Simulation summary

CoLaGe3 [I4mm] by BLYP → total magnetic moment per atom 0.00 μB/atom
GaF3 [R-3c] by revTPSS → V/N 12.2 Å3/atom [expt.: volume 11.77 Å³/atom (293 K, diffraction)]